Q: What does HSE06 give for antifluorite Li₂Te (-1.5% biaxial strain in the (001) plane) (remark: without LO-TO splitting)?
A: The maximum zone-center phonon frequency (no LO-TO splitting) is 315 cm⁻¹.

Task: estimate the vdW-DF-cx result for ilmenite-type MnNiO₃ (-3% biaxial strain in the (0001) plane, other dimensions held).
Answer: total magnetic moment per atom 0.20 Bohr magnetons per atom
In the lab, unstrained MnNiO3 (ilmenite, R-3) shows a saturation moment per atom of 0.14 μB (approximate, per formula unit).

Task: estimate the HSE06+D3(BJ) result for InAl2SeS2 (C2/m).
Answer: electron effective mass m* 0.47 mₑ

Task: estimate the PET-OMAD-S (machine-learned potential) result for TaV2W2Mo (Amm2).
Answer: B0 227 GPa

Q: What does SevenNet-l3i5 (machine-learned potential) give for CaSe (P6₃/mmc, #194)?
A: The atomic volume is 27.0 Å³/atom.

Q: What does GLLB-SC give for SiO2 (I41/amd)?
A: The calculated Eg (direct) is 10.49 eV.
In the lab, SiO2 (P42/mnm) shows an optical gap of 8.75 eV (single crystal, 290 K, optical absorption threshold).

Q: What does r²SCAN give for LaCo₃Pd₂ (Cmmm, #65)?
A: The atomic volume is 16.3 Å³/atom.

Task: estimate the PBEsol+DMFT result for CrGeF₆ (P1̄, #2) (on the lattice of CuGeF6).
Answer: long-time d-shell moment in the paramagnet (maximum over sites) 3.931 μB and max. d-shell μ_inst 3.954 μB

Task: estimate the LDA+SOC result for ordered Cs₃TeSe₀.₅S₀.₅ (P3, #143) (remark: doubtful: it includes the strain energy of another functional's geometry).
Answer: E_form -1.05 eV/atom

Q: What does HSE12 give for SnGe₂Te₃ (Cm, #8)?
A: The calculated electronic band gap is 0.58 eV.

Q: What does r²SCAN give for Ga2AlAsP4 (Amm2)?
A: The density of states within about 0.2 eV of the Fermi energy is 0.184 states/eV per atom.

Q: What does LDA give for ScAu4 (I4/m) (+2.4% uniaxial strain along [110])?
A: The density of states within about 0.2 eV of the Fermi energy is 0.287 states/eV per atom.

Q: What does PBEsol give for YCuSe₂ (C2/m, #12)?
A: The electron effective mass m* is 0.68 mₑ.

Task: estimate the PBEsol result for Ba₂ZrSnO₆ (P4/mmm, #123) (remark: without LO-TO splitting).
Answer: maximum zone-center phonon frequency (no LO-TO splitting) 712 cm⁻¹

Task: estimate the HSE06+D3(BJ) result for ZrSn₂S₃Se₃ (R3, #146).
Answer: E_form -0.85 eV/atom

Q: What does r2SCAN+SOC give for Zr₄AlC₂As (P6̄m2, #187) (on the lattice of Zr4SnC2As)?
A: The calculated electronic band gap is 0.00 eV.